Computed values

L21 TaCo2Al (+2% biaxial strain in the (110) plane) was studied in OFR2, where its magnetic moment per atom equals 0.50 μB/atom. As measured, unstrained TaCo2Al (Fm-3m) has a saturation moment per atom of 0.375 μB.
the U-Al compound UAl2 in #227 (+3% uniaxial strain along [001], other dimensions held) was studied in HSE06, where its magnetic moment per atom equals 1.08 μB/atom.
Within HSE06, the W-Pt-Co compound WPt2Co in #63 (at 2 GPa) is found to have a magnetic moment per atom of 0.70 μB/atom.
Within PBEsol, the Mn-Ag-Pt compound MnAg6Pt2 in #71 (spins ferromagnetic) is found to have a magnetic moment per atom of 0.50 μB/atom.
Within HSE06+D3(BJ), C8H5NiS5 in #4 is found to have a magnetic moment per atom of 0.05 μB/atom.
Within HSE06, the iron zinc lead oxide FeZnPb2O6 in #146 (on the lattice of FeZnSn2O6) is found to have a magnetic moment per atom of 0.40 μB/atom.
the Ta-Nb-Co-Ni compound TaNbCo3Ni3 in #38 was studied in r2SCAN, where its magnetic moment per atom equals 0.26 μB/atom.
Within LDA, hexagonal Mn3Sn is found to have a magnetic moment per atom of 2.58 μB/atom.